CaMgRa2Se4 in P2/m, monoclinic was studied in M06-SX, where its calculated energy band gap equals 2.72 eV.
Within DFT-HSE06, NbW2Ta2 in C2/m, monoclinic is found to have a calculated energy band gap of 0.00 eV.
Cd3MgS3Se in Pm, monoclinic was studied in DFT-HSE06, where its calculated energy band gap equals 2.28 eV.
Within evGW0@PBEsol, Ti2PbO5 in Pmmn, orthorhombic (at 1.5 GPa) is found to have a calculated energy band gap of 4.77 eV.
Sc3Ru2Si in P4/mmm (on the lattice of Sc3Ru2Ga) was studied in DFT-r2SCAN, where its calculated energy band gap equals 0.00 eV.
Cd4SSe2Te in Cm, monoclinic was studied in DFT-HSE06, where its calculated energy band gap equals 1.30 eV.
Within RS-DDH, BaSbO3 in R3, rhombohedral (on the lattice of BaBiO3) is found to have a calculated energy band gap of 3.76 eV. When unstrained BaSbO3 (breathing-distorted cubic perovskite, Fm-3m) is measured, the smallest direct gap is 2.54 eV (powder, 300 K, diffuse reflectance spectroscopy).
Within DFT-HSE06, ScAl4Sb5 in I-4 is found to have a calculated energy band gap of 1.87 eV.